intermetallic K2Au [P6/mmm], fixed K2Cu cell | PBEsol | stiffness matrix element C44: 1.22 GPa
Li2CN2 [I4/mmm], (001) biaxial strain, ε = -1% | PBEsol | lowest zone-centre optic mode frequency (negative when imaginary): 288.2 1/cm | mean electronic dielectric constant ε∞: 2.777 | orientationally averaged refractive index in the long-wavelength limit: 1.667 | optical birefringence (extraordinary minus ordinary): 0.457
niobium carbide (Nb2C) [P-3m1] | HSEsol | calculated energy gap: 0.00 eV; vs measured: NbC0.5 (alloy, orthorhombic): band gap = 0 eV (a metal, no gap)
Na2NiS2 [Ibam] | r²SCAN (remark: not the ground state) | magnetic moment per atom: 0.40 μB per atom
GdYIn2Al4 [P4/mmm] | LDA+U | mean density of states in a window of roughly ±0.2 eV centred on EF: 0.413 states/eV per atom | spin polarization ratio near the Fermi energy: -4.73 % | largest single-site spin moment (m_max): 6.939 μ_B
ordered Mg0.5Hg0.5S [P3m1] | PBEsol | Debye characteristic temperature from elastic data: 208.8 K
Hf2SnS5Se [P3m1], (0001) biaxial strain, ε = -3% | HSE06+D3 | atomic volume: 22.3 Å^3/atom
manganese cobalt germanide (MnCo2Ge) [Fm-3m], (111) biaxial strain, ε = +1% | TM | calculated energy gap: 0.00 eV; vs measured: unstrained MnCo2Ge (L21 Heusler, Fm-3m): band gap = 0 eV (metallic, no gap)
intermetallic Mo2Ag2CoAl3 [P4mm] | EAM (force field) (remark: without LO-TO splitting) | top zone-centre optical mode: 278 1/cm
C10H10Cl2HgN6O2 [P-1], at p = 6 GPa | r²SCAN+D3(BJ) | maximum distance from H to its first-shell neighbors: 1.080 Å | relative volume change: -18.06 %
TaMo2Te6 [P-6m2] | vdW-DF3-opt1 | ΔHf: -0.24 eV/atom
intermetallic Mo2RuCo5 [Amm2] | PBEsol | ΔHf: -0.08 eV/atom